DFT results

- Na₃AuS₂ [R-3c, rhombohedral]: r2SCAN+rVV10 G-modulus 16 GPa, Young's modulus 41 GPa
- chromic arsenate [P-42₁m, tetragonal]: r2SCAN+U G-modulus 131 GPa, Young's modulus 330 GPa
- K2NaAlAs2 [Ibam]: PBE G-modulus 14.4 GPa, Young's modulus 35 GPa
- ScPtZn [Cmcm]: PBE G-modulus 48.9 GPa, Young's modulus 129 GPa
- NiPtF₆ [R-3, rhombohedral]: r2SCAN G-modulus 32 GPa, Young's modulus 80 GPa
- B2 nickel monoaluminide [Pm-3m, cubic]: r2SCAN G-modulus 84 GPa, Young's modulus 219 GPa; vs experimental value: shear modulus = 71.5 GPa (polycrystal, 295 K), Young's modulus = 188 GPa (B2, polycrystal, 298 K, stoichiometric)
- CrVO4-type titanium(III) orthophosphate [Cmcm, orthorhombic]: r2SCAN+U G-modulus 66 GPa, Young's modulus 165 GPa
- Eu₃IBrF₄ [I4mm, tetragonal]: r2SCAN+rVV10 G-modulus 24 GPa, Young's modulus 61 GPa
- KNbV2O8 [Pnma]: r2SCAN+rVV10 G-modulus 21 GPa, Young's modulus 53 GPa
- calcium lanthanum sulphide [I-42d, tetragonal]: r2SCAN G-modulus 35 GPa, Young's modulus 91 GPa; vs experimental value: CaLa2S4 (phase not stated): Young's modulus = 96 GPa (described as glass-ceramic)
- barium metasilicate [R-3m, rhombohedral]: r2SCAN G-modulus 95 GPa, Young's modulus 236 GPa
- LiCr₂Be₃ [P6₃/mmc, hexagonal]: r2SCAN G-modulus 68 GPa, Young's modulus 161 GPa